{"formula": "Ba2SH2", "sg": "P-3m1, #164", "case": "(11-20) slab, 8.9 Å thick film", "xc": "DFT (r2SCAN)", "computed minimum direct band gap [eV]": 2.635}
{"formula": "Y4N2S2Se", "sg": "C2/m", "xc": "hybrid DFT (HSE06)", "computed minimum direct band gap [eV]": 2.357}
{"formula": "SrSnS2", "sg": "Pmn21, #31", "case": "(100) slab, 8.3 Å thick film", "xc": "HLE17", "computed minimum direct band gap [eV]": 1.958}
{"formula": "Hg3ZnS4", "sg": "Cm, #8", "xc": "hybrid DFT (HSE06)", "computed minimum direct band gap [eV]": 0.883, "harmonic mean of the directional hole effective masses [m₀]": 0.229}
{"formula": "Cd2HgS3", "sg": "P3m1, #156", "xc": "WC", "computed minimum direct band gap [eV]": 0.213}
{"formula": "TlHfSe2Cl", "sg": "P21/m, #11", "case": "(010) slab, 11.3 Å thick film", "xc": "hybrid DFT (HSE06)", "computed minimum direct band gap [eV]": 2.435}
{"formula": "wolframite-type ScNbO4", "sg": "P2/c", "case": "(110) surface, 11.0 Å film", "xc": "hybrid DFT (HSE06)", "computed minimum direct band gap [eV]": 4.485, "experiment": "bulk ScNbO4 (monoclinic wolframite-type, P2/c): band gap = 4.8 eV (powder, UV-vis diffuse reflectance)"}
{"formula": "K2NaSbO4", "sg": "I-4, #82", "case": "(100) slab, 9.2 Å thick film", "xc": "DFT-PBEsol", "computed minimum direct band gap [eV]": 2.671}